Compound & Space group & System & Method & Remark & Result & measured \\
\hline
Au$_{8}$Zn$_{2}$Sn & C2/m & - & HSE06 & - & electronic DOS in a window of about ±0.4 eV centered on the Fermi energy 0.217 states/eV per atom & - \\
Sc6In2O & Fm-3m & - & PBEsol & - & ν$_{H}$ 0.263; longitudinal wave velocity of the polycrystalline aggregate 5.439 km/s; polycrystalline transverse sound velocity 3.085 km/s; Debye temperature from elastic constants 379.8 K & - \\
TaMo$_{3}$Se$_{8}$ & Pmm2 & S$_{\mathrm{Se}}$ center (site 3 of 4), site fraction 1/16 & r2SCAN & doubtful: it includes the strain energy of another functional's geometry & substitutional energy -0.36 eV & - \\
KZn4P3 & R-3m & - & PBEsol & - & V/N 19.4 Å3/atom & volume = 20.19 Å³/atom (200 K, diffraction) \\
ZrSnPtS$_{6}$ & P3m1 & Sb$_{\mathrm{S}}$ center (site 2 of 6), site fraction 1/24 & HSE06+D3(BJ) & - & calculated HOMO-LUMO gap 0.000 eV; maximum local spin moment 0.357 Bohr magnetons & - \\
In$_{5}$GaTeSe$_{5}$ & P3m1 & V$_{\mathrm{In}}$[0] center (site 1 of 5), simulation box of 36 atoms & r2SCAN+rVV10 & doubtful: the moment doesn't fit the electron count, so bands are partly filled on this k-mesh & total magnetization of the cell 0.750 Bohr magnetons; maximum local spin moment 0.103 Bohr magnetons & - \\
Sc2Pd2Sn & R-3m & - & MACE-MPA-0 (machine-learned potential) & - & lowest Γ-point phonon frequency excluding acoustic modes (imaginary reported as negative) 65.79 cm^-1 & - \\
AgP3O8 & C2/m & (110) surface, 12.3 Å film & HSE06 & - & calculated band gap 4.36 eV & - \\